Computed values

Calculations on Na₂TiS₃ (No. 12) with r²SCAN with spin–orbit coupling yield a r2SCAN gap with the coupling of 1.34 eV.
With r²SCAN with spin–orbit coupling, we obtain for Li₂LaIrH₈ (No. 147) a r2SCAN gap with the coupling of 2.54 eV.
Calculations on C₈H₆Cd₂I₄N₄ (No. 14) with r²SCAN with spin–orbit coupling yield a r2SCAN gap with the coupling of 1.47 eV.
Calculations on BaGeO3 (P-62m) with r²SCAN with spin–orbit coupling yield a r2SCAN gap with the coupling of 3.92 eV.
With r²SCAN with spin–orbit coupling, we obtain for YAl₃N₄ (No. 8) a r2SCAN gap with the coupling of 2.98 eV.
Calculations on Y₃ReO₈ (No. 14) with r²SCAN with spin–orbit coupling yield a r2SCAN gap with the coupling of 2.06 eV.
Calculations on K₂BaNb₂O₇ (No. 139) with r²SCAN with spin–orbit coupling yield a r2SCAN gap with the coupling of 1.91 eV.
With r²SCAN with spin–orbit coupling, we obtain for Ra₂SrTi₃O₉ (No. 35) a r2SCAN gap with the coupling of 2.26 eV.
With r²SCAN with spin–orbit coupling, we obtain for KZnGaF₆ (No. 74) a r2SCAN gap with the coupling of 4.65 eV.
Calculations on Ra₂ZnF₆ (No. 139) with r²SCAN with spin–orbit coupling yield a r2SCAN gap with the coupling of 5.50 eV.
Calculations on KLiMoO₄ (No. 9) with r²SCAN with spin–orbit coupling yield a r2SCAN gap with the coupling of 5.03 eV.
Calculations on NaSn(BF₄)F₂ (No. 1) with r²SCAN with spin–orbit coupling yield a r2SCAN gap with the coupling of 4.87 eV.
With r²SCAN with spin–orbit coupling, we obtain for C8H8O2 (P-1) a r2SCAN gap with the coupling of 3.34 eV.
As measured, ZrSnSe3 (Pnma) has a band gap of 1.07 eV (orthorhombic needle-like phase, powder, diffuse reflectance). Calculations on ZrSnSe₃ (No. 62) with r²SCAN with spin–orbit coupling yield a r2SCAN gap with the coupling of 0.87 eV.
With r²SCAN with spin–orbit coupling, we obtain for Ca2HfSnN4 (P2/m) a r2SCAN gap with the coupling of 1.56 eV.
With r²SCAN with spin–orbit coupling, we obtain for ScOF (No. 59) a r2SCAN gap with the coupling of 5.10 eV.
With r²SCAN with spin–orbit coupling, we obtain for RbKAu₂F₈ (No. 82) a r2SCAN gap with the coupling of 2.72 eV.
Calculations on C₇H₁₈Br₂N₄OPdS (No. 2) with r²SCAN with spin–orbit coupling yield a r2SCAN gap with the coupling of 3.18 eV.
Calculations on C17H12Cl2FeO (P-1) with r²SCAN with spin–orbit coupling yield a r2SCAN gap with the coupling of 1.93 eV.
Calculations on CsNH₂ (No. 1) with r²SCAN with spin–orbit coupling yield a r2SCAN gap with the coupling of 2.34 eV.
With r²SCAN with spin–orbit coupling, we obtain for YAgTeSe (No. 4) a r2SCAN gap with the coupling of 1.00 eV.
With r²SCAN with spin–orbit coupling, we obtain for TlY(CO₃)₂ (No. 15) a r2SCAN gap with the coupling of 4.53 eV.
With r²SCAN with spin–orbit coupling, we obtain for Rb₃K₃Se₄S₂ (No. 189) a r2SCAN gap with the coupling of 1.10 eV.
With r²SCAN with spin–orbit coupling, we obtain for K3HBrCl (P21/m) a r2SCAN gap with the coupling of 4.17 eV.
Calculations on MgZrCl₆ (No. 163) with r²SCAN with spin–orbit coupling yield a r2SCAN gap with the coupling of 3.97 eV.
Calculations on CeThN₂Te (No. 107) with r²SCAN with spin–orbit coupling yield a r2SCAN gap with the coupling of 0.56 eV.
Calculations on K₂Sb₄S₇ (No. 15) with r²SCAN with spin–orbit coupling yield a r2SCAN gap with the coupling of 1.62 eV.
With r²SCAN with spin–orbit coupling, we obtain for FeAsP (No. 31) a r2SCAN gap with the coupling of 0.56 eV.
As measured, Y2Cl3 (C2/m) has an optical gap of 1.14 eV (at room temperature, from optical reflectance, on a pressed powder). With r²SCAN with spin–orbit coupling, we obtain for Y₂Cl₃ (No. 12) a r2SCAN gap with the coupling of 0.85 eV.
Calculations on LuP3O9 (Cc) with r²SCAN with spin–orbit coupling yield a r2SCAN gap with the coupling of 6.27 eV.
Calculations on C₁₄H₁₃IN₂PdS (No. 2) with r²SCAN with spin–orbit coupling yield a r2SCAN gap with the coupling of 1.51 eV.
With r²SCAN with spin–orbit coupling, we obtain for KPtIO6 (P312) a r2SCAN gap with the coupling of 2.42 eV.